Simulation summary

1. tetragonal AgRb$_2$F$_5$ (P4/mmm, #123): DFT (LDA) calculated band gap 0.00 eV
2. MnCo3Ni2 (Amm2): DFT-PBEsol formation energy 0.03 eV per atom
3. monoclinic EuI$_3$O$_9$ (P2$_1$/c, #14): revPBE0 largest spin moment on one atom 5.887 μB
4. tetragonal magnesium metaborate (I4/m, #87): hybrid DFT (HSE06) (remark: doubtful) hole mass (harmonic mean over directions) 3.657 m_e
5. orthorhombic Al$_2$Cu$_2$PtIr (Fmm2, #42): PET-OMAD-S (machine-learned potential) (remark: without LO-TO splitting) highest zone-center phonon 399 cm⁻¹
6. InBr (Cmcm), -4.5% biaxial strain in the (010) plane, other dimensions held: DFT (LDA) energy relative to the unstrained cell 27.73 meV/atom, mean in-plane stress, positive in tension -3.830 GPa
7. tetragonal Co$_4$Rh (I4/m, #87): DFT (LDA) density of states within about 0.2 eV of the Fermi level 1.345 states/eV per atom, spin polarisation near the Fermi level -45.63 %, largest spin moment on one atom 1.729 μB
8. orthorhombic Freon 13 (Cmc2$_1$, #36), pressure: 3 GPa: DD-r2SCANH calculated smallest direct gap 11.90 eV
9. tetragonal Zn$_3$Pd$_{12}$Cr (P4/mmm, #123): PET-OMat-S (machine-learned potential) volume 14.9 Å³ per atom
10. MgY2Ag (P4mm): OFR2 density of states within about 0.4 eV of the Fermi level 1.041 states/eV per atom
11. orthorhombic Cd$_2$BeSSe$_2$ (Imm2, #44): DFT-PBEsol hole mass (harmonic mean over directions) 0.262 m_e, shear modulus (Hill average) 20.85 GPa, Young's modulus (Hill average) 56.32 GPa, Poisson's ratio (Hill average) 0.351, longitudinal speed of sound in a polycrystal 4.205 km/s
12. Pd20AgAu3 (I4/mmm): DFT-PBEsol density of states within about 0.4 eV of the Fermi level 1.449 states/eV per atom
13. cubic Ga$_4$Ir$_3$Mn (Im$\bar{3}$m, #229): DFT (r2SCAN) (remark: not the ground state) density 13.56 g/cm³, mean distance to the nearest neighbour 2.626 Å, lattice constant a 6.064 Å, mean distance from the Mn site to its 8 nearest neighbours 2.626 Å
14. monoclinic C$_2$H$_8$N$_4$O$_3$ (P2$_1$/c, #14), pressure: 0.5 GPa: r2SCAN+D3(BJ) volume 8.1 Å³ per atom; vs experimental value: C2H8N4O3 (P21/c) at ambient pressure: volume 8.65 Å³/atom (293 K, diffraction)
15. tetragonal Ni$_2$CrAlC (P4/mmm, #123): hybrid DFT (HSE06) density of states within about 0.2 eV of the Fermi level 0.238 states/eV per atom, spin polarisation near the Fermi level -23.29 %, largest spin moment on one atom 2.016 μB
16. monoclinic ordered HfSe$_{1.25}$S$_{0.75}$ (Pm, #6), ordered Pm structure with 54% unlike-atom pairs: HSE06+D3 calculated smallest direct gap 1.217 eV